First-principles data

1. La4Sb3 (space group I-43d): r²SCAN heat of formation -1.33 eV/atom [expt.: formation enthalpy = -832.1 kJ/mol (300 K, direct-reaction isoperibol calorimetry)]
2. CuLa2CsTeS3 (space group Cmcm), element: Cu: PBEsol, harmonic PBEsol rms displacement of Cu along one axis at 298 K 0.139 Å